Calculated properties

Q: What does RPBE give for Ta3AlSi2C5 (Cm, No. 8)?
A: The density of states within about 0.4 eV of the Fermi level is 0.177 states/eV per atom.

Q: What does LDA give for the (100) facet of collapsed tetragonal CaFe2As2 (3.9 Å film) (remark: doubtful)?
A: The density of states within about 0.2 eV of the Fermi level is 1.110 states/eV per atom.

Task: estimate the PBE+D3(BJ) result for a free-standing 2D crystal of W2MoS6 (Cm, No. 8) (2 layers) (remark: doubtful).
Answer: electron affinity 4.04 eV

Q: What does GGA-PBEsol give for the (100) facet of CaAgNiP2 (I-4m2, No. 119) (6.1 Å film)?
A: The mean distance to the nearest neighbour is 2.440 Å, the distance between the film's outermost nuclei is 4.436 Å and the shortest distance between two atoms is 2.217 Å.

Q: What does GGA-PBE give for ilmenite-type LiNbO3 (remark: doubtful: it includes the strain energy of another functional's geometry)?
A: The energy of formation is -2.57 eV per atom.
When LiNbO3 (R3c) is measured, the formation enthalpy is -1338 kJ/mol.

Task: estimate the GGA-PBEsol result for the (010) surface of PdNi2 (Immm) (5.3 Å film).
Answer: density of states within about 0.2 eV of the Fermi level 1.612 states/eV per atom, spin polarisation near the Fermi level -73.25 % and largest spin moment on one atom 0.798 μB

Q: What does optB88-vdW give for the (11-20) surface of anti-CdCl2-type Cs2O (R-3m) (10.3 Å film)?
A: The electron affinity is 1.81 eV.
Experiment gives Cs2O (R-3m) an electron affinity of 0.6 eV (n-type).

Task: estimate the PET-OMAD-S (machine-learned potential) result for Mg6Zn2Te7Se (Imm2) (remark: doubtful: the cell and its end members may not have kept one structure).
Answer: energy of mixing from Mg3ZnTe4 and Mg3ZnSe4 in the Cmmm structure 5.391 meV/atom

Q: What does GGA-PBEsol give for the (10-10) facet of Zr3CN2 (P-3m1, No. 164) (8.5 Å film)?
A: The mean distance to the nearest neighbour is 2.139 Å, the distance between the film's outermost nuclei is 7.109 Å and the shortest distance between two atoms is 2.026 Å.

Task: estimate the GGA-PBEsol result for the (11-20) facet of GaBAs2 (R3m, No. 160) (7.4 Å film).
Answer: mean distance to the nearest neighbour 2.149 Å, distance between the film's outermost nuclei 6.584 Å and shortest distance between two atoms 2.040 Å

Task: estimate the GGA-PBE result for the neutral point defect V_Al (site 3 of 5) in Al5BN4P2 (P3m1, No. 156) (36-atom cell).
Answer: density of states within about 0.4 eV of the Fermi level 0.101 states/eV per atom

Q: What does GGA-PBEsol give for AuInSe2 (R3m)?
A: The density of states within about 0.2 eV of the Fermi level is 0.207 states/eV per atom and the mean Fermi velocity is 3.416 10⁵ m/s.

Q: What does GGA-PBEsol give for CoNiSi2 (Pmm2, No. 25)?
A: The volume is 11.1 Å³ per atom.

Q: What does GGA-PBEsol give for the (100) surface of YFe2Si2 (I4/mmm) (7.8 Å film) (remark: doubtful)?
A: The mean distance to the nearest neighbour is 2.384 Å, the distance between the film's outermost nuclei is 6.041 Å and the shortest distance between two atoms is 2.220 Å.

Q: What does revPBE give for the (111) facet of Pd (9.1 Å film)?
A: The work function is 4.95 eV.
In the lab, the (111) surface of Pd (Fm-3m) shows a work function of 5.55 eV ((111) face).

Task: estimate the GGA-PBEsol result for Al3VO6 (R-3, No. 148).
Answer: volume 8.9 Å³ per atom